Crystal	Space group	System	Method	Remark	Workfunction [eV]	experimental value
monoclinic CuMg3Sr	P2_1/m	(110) slab, 8.1 Å slab	TASK	-	2.72	-
tetragonal PPd4Si	I4_1/amd	(110) slab, 6.0 Å slab	MS-PBEl	-	4.47	-
trigonal CoRu2	P-3m1	(0001) slab, 18.9 Å slab	DFT (LDA)	doubtful	5.57	-
orthorhombic Ga6Mn5	Immm	(001) slab, 5.9 Å slab	DFT-PBEsol	-	4.58	-
Ir2PdSn4	R-3m	(10-11) surface, 3.6 Å film	DFT-PBEsol	-	4.30	-
hexagonal GaIrSc	P-62m	(10-10) slab, 12.1 Å slab	vdW-DF-C09	-	3.20	-
monoclinic Ta2TiW8	C2/m	(001) slab, 13.7 Å slab	DFT-HSE06	-	3.92	-
orthorhombic Ga	Cmcm	(010) slab, 4.0 Å slab	DFT-HSE06	-	4.45	Ga (Cmce): work function 4.2 eV
Ge2LaPtRh	-	slab cut parallel to the (100) plane, thickness t ≈ 8 Å (ordered-cell indices)	DFT-r2SCAN	-	4.06	-
La3Al2Sn2	Immm	(010) surface, 6.8 Å film	DFT-r2SCAN	-	3.51	-
tetragonal GaMgNi2	P4/mmm	(110) slab, 6.2 Å slab	DFT-HSE06	-	4.42	-
Y3Ir2NiAl3	P-62m	(10-10) surface, 6.0 Å film	HSEsol	-	3.21	-
tetragonal Au2MoNi	P4mm	(110) slab, 5.8 Å slab	HSE12	-	4.55	-
tetragonal CoCu8	I4/mmm	(110) slab, 10.6 Å slab	DFT-PBEsol	-	4.72	-
Mg4ZnIn5	P-1	(100) surface, 10.1 Å film	PBEsol+D3(BJ)	-	3.77	-
tetragonal CoO6OsSr2	I4/m	(100) slab, 5.5 Å slab	DFT-PBEsol	doubtful	4.02	-
trigonal Al2Cu4Zn3	P-3m1	(10-10) slab, 3.6 Å slab	DFT-PBEsol	-	4.09	-
Au4Nb	-	slab cut parallel to the (0001) plane, roughly 12 Å in thickness, a {111} face of the cubic parent, outermost gold substituted with nickel	DFT-PBEsol	-	4.93	-
tetragonal Au5Pd4	I4/mmm	(100) slab, 8.5 Å slab	MS0	-	4.90	-
Au2Ca4Sr	-	slab cut parallel to the (001) plane, ca. 8 Å thick, in the ordered crystal's own setting, outermost Ca sites occupied by Y	DFT-HSE06	doubtful: this k-mesh is coarse for a metal	2.61	-
Y6FeSn2	P-62m	(10-10) surface, 7.0 Å film	DFT-HSE06	-	3.21	-
Mg6PtAg2	P-3m1	(10-10) surface, 16.2 Å film	DFT-r2SCAN	doubtful: the cells may differ in a second way, such as a distortion that only some of them made, so their differences needn't come from the stated change	3.66	-
orthorhombic AlTa3	Cmcm	(010) slab, 9.5 Å slab	r2SCAN+rVV10+SOC	-	4.56	-
Nb4VSn2	R-3m	(0001) surface, 13.1 Å film	DFT-r2SCAN	-	4.01	-
orthorhombic NbO4V	Cmm2	(100) slab, 9.9 Å slab	optB88-vdW	-	4.58	-
tetragonal Pd2Te	I4/mmm	(001) slab, 16.5 Å slab	DFT-r2SCAN	-	4.11	-
hexagonal N2SSbTi4	P-6m2	(11-20) slab, 6.4 Å slab	DFT-HSE06	-	3.80	-
PdNi4	C2/m	(001) surface, 5.3 Å film	DFT-PBEsol	-	4.69	-
TiPdIn	P63/mmc	(10-10) surface, 16.0 Å film	r2SCAN+D3(BJ)	-	4.80	-
tetragonal LaNbOP	P4/nmm	(100) slab, 8.0 Å slab	DFT-r2SCAN	-	3.46	-
orthorhombic C5Ti3Zr2	Immm	(001) slab, 7.9 Å slab	DFT-r2SCAN	-	3.34	-
Ta3MnRu2	P4/mmm	(110) surface, 4.3 Å film	DFT-r2SCAN	-	4.52	-